Crystal; Space group; Theory; Result; experiment
orthorhombic MoCrO4; Cmmm; r2SCAN+U; "modulus of rigidity (G) 121 GPa; Young's modulus 311 GPa"; -
Zn2As2O7; P-3; r2SCAN+rVV10; mean atomic volume 10.6 Å³/atom; Zn2As2O7 (C2/c): volume 12.13 Å³/atom (240 K, diffraction)
WAlB; I41/amd; r²SCAN; enthalpy of formation -0.32 eV atom⁻¹; -
tetragonal TiMnN2; P4/nmm; r²SCAN; "ρ 5.69 g/cc; signed distance to the hull of all other phases (positive above) 30 meV per atom; E_coh 5.61 eV atom⁻¹; total DOS at the Fermi energy 0.32 per eV per atom"; -